We ran r2SCAN+rVV10 on YSe2F [P21] and found that its ΔE_f is -2.4 eV/atom.
We ran r2SCAN+rVV10 on SbAsSe4 [C2/m] and found that its ΔE_f is -0.1 eV/atom.
When MnFe2Ge2 [Pmma] is calculated with r²SCAN, the ΔE_f is 0.0 eV/atom.
We ran r2SCAN+U on CoInO3 [Pnma] (no spin) and found that its ΔE_f is -1.5 eV/atom.
When CsFeO2 [Cmce] is calculated with r2SCAN+U, the ΔE_f is -1.8 eV/atom.
We ran r²SCAN on Zr2Cr3Si5 [Fmmm] and found that its ΔE_f is -0.2 eV/atom.
When BaTaNS2 [P4mm] is calculated with r2SCAN+rVV10, the ΔE_f is -1.6 eV/atom.
When BiTa2S7 [P21/m] is calculated with r2SCAN+rVV10, the ΔE_f is -0.7 eV/atom.
When LaAg3Sb2 [P-3m1] is calculated with r2SCAN+rVV10, the ΔE_f is -0.5 eV/atom.
When Zn2TiTe4 [P4/mmm] is calculated with r2SCAN+rVV10, the ΔE_f is -0.3 eV/atom.
We ran r²SCAN on FePd6Au [I41/amd] and found that its ΔE_f is -0.1 eV/atom.
We ran r2SCAN+rVV10 on LiAlHO [P63/mmc] and found that its ΔE_f is -1.4 eV/atom.
When ZnBi [Pbca] (no spin) is calculated with r2SCAN+rVV10, the ΔE_f is 0.1 eV/atom.
When Y3MoN5 [P21/m] is calculated with HSE, the ΔE_f is -1.3 eV/atom.
When BiSeO2 [P-1] is calculated with r2SCAN+rVV10, the ΔE_f is -1.0 eV/atom.
When NiMnN2 [R-3m] is calculated with r²SCAN, the ΔE_f is 0.0 eV/atom.
When YHf3N5 [Cm] is calculated with r²SCAN, the ΔE_f is -1.9 eV/atom.
We ran r2SCAN+rVV10 on Sr4PbTe5 [I4/m] and found that its ΔE_f is -1.7 eV/atom.
We ran r²SCAN on Cd4Zn9Mn2Ge3S18 [P3m1] and found that its ΔE_f is -0.8 eV/atom.
When Sc2ZrO5 [Cmc21] is calculated with r²SCAN, the ΔE_f is -3.8 eV/atom.
We ran r2SCAN+U+rVV10 on spinel manganese ferrite and found that its ΔE_f is -1.8 eV/atom. As measured, it has a formation enthalpy of -292.8 kcal/mol, or -1.814 eV/atom (spinel, 298 K, galvanic cell EMF).
When BaTa3GaN [Cmcm] is calculated with r²SCAN, the ΔE_f is -0.6 eV/atom.
We ran HSE on (H3O)2KV3(HF)6F18 [R-3] and found that its ΔE_f is -2.2 eV/atom.
We ran r2SCAN+rVV10 on La2SiN2S2 [Pmmn] and found that its ΔE_f is -1.7 eV/atom.
We ran r2SCAN+U on HfV2O5 [P21/c] and found that its ΔE_f is -3.0 eV/atom.
When W4CrFePtCu [P4/nmm] is calculated with r²SCAN, the ΔE_f is 0.0 eV/atom.
We ran r²SCAN on Y4Ge [Pbcm] and found that its ΔE_f is -0.4 eV/atom.
When Re3Si [R-3c] is calculated with r²SCAN, the ΔE_f is 0.1 eV/atom. Measurements on Re3Si (phase not stated) find a formation enthalpy of -12.6 kcal/mol (298 K).
We ran r²SCAN on ZnAlN [Cmc21] and found that its ΔE_f is -1.0 eV/atom.
When ScIn5S4 [P21/m] is calculated with r2SCAN+rVV10, the ΔE_f is -0.9 eV/atom.
When K3TlP2 [Ibam] is calculated with r²SCAN, the ΔE_f is -0.4 eV/atom.
When CsCl-type TiCo is calculated with r²SCAN, the ΔE_f is -0.4 eV/atom. In the lab, TiCo (Pm-3m) shows a formation enthalpy of -82.6 kJ/mol, or -0.428 eV/atom (298 K, direct synthesis calorimetry).